Computed values

Task: estimate the PBEsol result for neutral V_Al (site 1 of 3) in TiRh6Al5 (Cmmm, No. 65) (36-atom cell, from the pure elements).
Answer: formation energy 2.2 eV

Q: What does PET-OMAD-S (machine-learned potential) give for Si substituting for Sb in BiSbTe (Pnma) (1 in 8)?
A: The substitution energy E_sub is 0.9 eV.

Task: estimate the SG4 result for Zr2IrP (P21/m, No. 11) (remark: doubtful: it includes the strain energy of another functional's geometry).
Answer: formation enthalpy -1.1 eV/atom

Task: estimate the r²SCAN result for neutral Ba_i in Ba4SrSn3O12 (Im-3m, No. 229) (40-atom cell, from the pure elements).
Answer: formation energy -0.1 eV

Task: estimate the PBEsol result for As substituting for Se (site 1 of 2) in Pb3SSe2 (P-1) (1 in 8) (remark: doubtful).
Answer: substitution energy E_sub 1.4 eV

Q: What does SCAN give for As substituting for P in a sheet of GeP (1 in 18)?
A: The ionisation energy is 5.9 eV.

Task: estimate the r²SCAN+SOC result for the (100) surface of PtAu (Cmmm) (9.7 Å film) (remark: doubtful).
Answer: density of electronic states g(E) within roughly 0.2 eV on either side of the Fermi level 0.746 states/eV per atom

Q: What does vdW-DF2 give for Sc3RuCo2Sn3(10-10) (P-62m, No. 189) (12.8 Å film)?
A: The magnetization M is 0.0 μB per atom.

Task: estimate the r²SCAN+SOC result for Pd_Pt (9-fold site) in HfPt2NiSi4 (Pm, No. 6) (1 in 8).
Answer: density of electronic states g(E) within roughly 0.4 eV on either side of the Fermi level 0.337 states/eV per atom

Q: What does r²SCAN+D3(BJ) give for Hf3TaS2Te5Se (Pm, No. 6)?
A: The a-axis lattice constant is 9.123 angstrom, the unit-cell edge length b is 3.763 angstrom, the c-axis lattice parameter is 9.552 angstrom, the ρ_calc is 7.585 g/cm3, the average nearest-neighbor distance ⟨dNN⟩ is 2.667 angstrom and the β angle of the conventional unit cell is 91.04 degrees.

Task: estimate the r²SCAN result for Pt3Ni(1 1 0) (Pmmm, No. 47) (6.6 Å film).
Answer: magnetization M 0.6 μB per atom

Q: What does PBEsol give for Sc2SiS (R-3m)?
A: The elastic stiffness c13 is 70.01 GPa, the elastic stiffness c33 is 153.5 GPa, the elastic stiffness c44 is 80.52 GPa, the Poisson's ratio (Hill) is 0.317, the polycrystalline P-wave velocity is 6.432 km s⁻¹ and the vt (polycrystal) is 3.328 km s⁻¹.

Q: What does LDA+U give for a 2D sheet of VOCl (vanadium(III) oxide chloride) (Pmmn, No. 59) (2 layers)?
A: The magnetization M is 0.7 μB per atom.

Q: What does SevenNet-l3i5 (machine-learned potential) give for a neutral Y vacancy (next to 3 As and 3 S) in Y6As2PS3 (P-1) (36-atom cell, from the pure elements)?
A: The formation energy is 2.4 eV.

Q: What does HISS give for YTi2Co2(1 0 0) (I4/mmm, No. 139) (16.4 Å film)?
A: The density of electronic states g(E) within roughly 0.2 eV on either side of the Fermi level is 0.568 states/eV per atom.

Q: What does r²SCAN give for Na4Br3Cl (Pm-3m, No. 221) (remark: doubtful: the differences between the cells may be largely numerical noise or rounding)?
A: The mixing energy relative to NaCl and NaBr in the Fm-3m structure is 10.25 meV per atom.

Q: What does HSE06 give for CsAlTe2 (C2/c, No. 15)?
A: The calculated maximum bandgap in the neighbourhood of the Fermi energy is 2.824 eV and the calculated occupied-unoccupied gap is 2.824 eV.

Task: estimate the HSE06 result for RbY2TlS4(11-20) (P-6m2, No. 187) (10.0 Å film).
Answer: ionisation energy 4.6 eV

Task: estimate the HSE06 result for In_Pd in PdAu2Zn5 (C2/m, No. 12) (1 in 4).
Answer: substitution energy E_sub 2.1 eV

Task: estimate the PET-OMat-S (machine-learned potential) result for a neutral Co vacancy in TaCo2Cu (P4/mmm) (32-atom cell, from the pure elements).
Answer: formation energy 1.9 eV

Q: What does PET-MAD-S 1.6 (machine-learned potential) give for Mg2Cd5HgS8 (Fmm2, No. 42)?
A: The V/N is 25 Å^3/atom.

Q: What does HSE06@PBE give for the (100) surface of MgZn2S3 (I-4m2) (7.7 Å film)?
A: The calculated band gap is 3.9 eV.

Q: What does r²SCAN give for a thin (100)-oriented layer of Sc5SiSe4 (about 9 Å thick ({310} on the underlying cubic axes), with Te for the outermost Se)?
A: The work function φ is 3.4 eV.

Q: What does LDA give for neutral Ge_Zr (site 1 of 2) in La2Zr2GeO9 (C2/m, No. 12) (28-atom cell, from the pure elements) (remark: doubtful: it includes the strain energy of another functional's geometry)?
A: The formation energy is 5.3 eV.

Q: What does HISS give for a thin (001)-oriented layer of Co2PtNi2 (about 8 Å thick ({110} on the underlying tetragonal axes), with Fe for the outermost Co)?
A: The calculated band gap is 0.0 eV.

Task: estimate the PBEsol result for CrTiCN(1 1 0) (P4mm, No. 99) (10.4 Å film) (remark: doubtful).
Answer: average nearest-neighbor distance ⟨dNN⟩ 1.986 angstrom, separation of the film's two opposite outermost atomic planes 8.497 angstrom and minimum interatomic distance 1.859 angstrom

Q: What does r²SCAN+D3(BJ)-ATM give for As_Te in WSTe (P-6m2, No. 187) (1 in 8)?
A: The calculated occupied-unoccupied gap is 0.000 eV.

In the lab, NiC2N2S2 (C2/m) shows a band gap of 2.5 eV (powder, diffuse reflectance).
Task: estimate the r²SCAN+rVV10 result for NiC2N2S2 (C2/m).
Answer: calculated maximum bandgap in the neighbourhood of the Fermi energy 1.338 eV and calculated occupied-unoccupied gap 1.338 eV

Task: estimate the HSE06 result for the (010) surface of Hg3ZnS4 (Cm) (10.1 Å film).
Answer: average nearest-neighbor distance ⟨dNN⟩ 2.416 angstrom, separation of the film's two opposite outermost atomic planes 8.652 angstrom and minimum interatomic distance 2.276 angstrom

Task: estimate the r²SCAN result for ZrCd3 (Pm-3m).
Answer: density of electronic states g(E) within roughly 0.4 eV on either side of the Fermi level 0.724 states/eV per atom

Q: What does LDA give for Li3AcBi2 (P-3m1, No. 164) (remark: doubtful: the gap is so narrow that the bands may be crossed or inverted)?
A: The calculated direct band gap is 0.635 eV.

Q: What does PBEsol give for P substituting for N in CaNiN (P42/mmc) (1 in 8)?
A: The density of electronic states g(E) within roughly 0.4 eV on either side of the Fermi level is 0.490 states/eV per atom.